{"formula": "BaNiPb2", "sg": "Cmcm", "case": "-1% uniaxial strain along [100]", "xc": "HSE03", "calculated band gap [eV]": 0.00}
{"formula": "CS2", "sg": "P42/mnm", "case": "at 2 GPa", "xc": "rVV10", "calculated band gap [eV]": 2.08}
{"formula": "VZn5Ag2", "sg": "I4/mmm", "xc": "PBEsol", "calculated band gap [eV]": 0.00}
{"formula": "Y2CuZn4Ga3", "sg": "P-4m2", "xc": "r2SCAN", "calculated band gap [eV]": 0.00}
{"formula": "CaZnAsI", "sg": "R-3m", "xc": "r²SCANh", "calculated band gap [eV]": 1.64}
{"formula": "In3AsSb2", "sg": "Cm", "xc": "HSE06", "calculated band gap [eV]": 0.00}
{"formula": "LaAgS", "sg": "P4/nmm", "xc": "HSE06", "calculated band gap [eV]": 0.00}
{"formula": "YLu2Sc3Pd6", "sg": "Immm", "case": "-0.5% strain applied along the [001] axis", "xc": "r2SCAN", "calculated band gap [eV]": 0.00}
{"formula": "Al2Se3S2", "sg": "Cm", "case": "-2% strain applied along the [010] axis", "xc": "r²SCAN0", "calculated band gap [eV]": 3.50}
{"formula": "HfZrTi6Mn4", "sg": "I4/mmm", "case": "at a pressure of 15 GPa", "xc": "HSE06", "calculated band gap [eV]": 0.00}
{"formula": "In2CuCrS4", "sg": "Amm2", "xc": "r2SCAN", "calculated band gap [eV]": 0.00}
{"formula": "Pb4GaTaO8", "sg": "Cmmm", "case": "at a pressure of 2 GPa", "xc": "HSE06", "calculated band gap [eV]": 2.64}
{"formula": "Hf2TiSSe5", "sg": "P3m1", "case": "+1.5% isotropic strain within the (0001) plane", "xc": "HSE06+D3", "calculated band gap [eV]": 0.76}
{"formula": "Pd3Cu7", "sg": "C2/m", "xc": "HSE06", "calculated band gap [eV]": 0.00}
{"formula": "AgGaSe2", "sg": "R-3m", "xc": "WC", "calculated band gap [eV]": 0.00, "measured": "AgGaSe2 (I-42d): band gap 1.7 eV (optical absorption edge)"}
{"formula": "ZrHfSe2Te2", "sg": "P2/m", "case": "+3% uniaxial strain along [100]", "xc": "LDA", "calculated band gap [eV]": 0.00}
{"formula": "CuO2", "sg": "P42/mnm", "xc": "LDA", "calculated band gap [eV]": 0.00}
{"formula": "Cd2HgZnS4", "sg": "Pm", "case": "+3% isotropic strain within the (001) plane", "xc": "GLLB-SC", "calculated band gap [eV]": 1.56}
{"formula": "BaLuCuCoO5", "sg": "P4mm", "xc": "sX-LDA", "remark": "doubtful: the run may have ended in a false, metastable or unconverged electronic or spin state", "calculated band gap [eV]": 0.00}
{"formula": "C6H8N8O8", "sg": "C2/m", "xc": "vdW-DF3-opt2", "calculated band gap [eV]": 1.16}
{"formula": "KSbCl4", "sg": "C2/m", "xc": "PBEsol+D3", "remark": "doubtful: it relaxed to a cell whose proportions differ from the given one's by over 8%", "calculated band gap [eV]": 1.50}
{"formula": "Mg2Ni2Si3", "sg": "C2/m", "case": "+2% uniaxial strain along [100]", "xc": "LDA", "calculated band gap [eV]": 0.00}
{"formula": "Cs2Hg2Se3", "sg": "C2/m", "xc": "B1WC", "calculated band gap [eV]": 1.13}
{"formula": "Sr5N2Se2", "sg": "C2/m", "case": "at a pressure of 8 GPa", "xc": "r2SCAN", "calculated band gap [eV]": 1.34}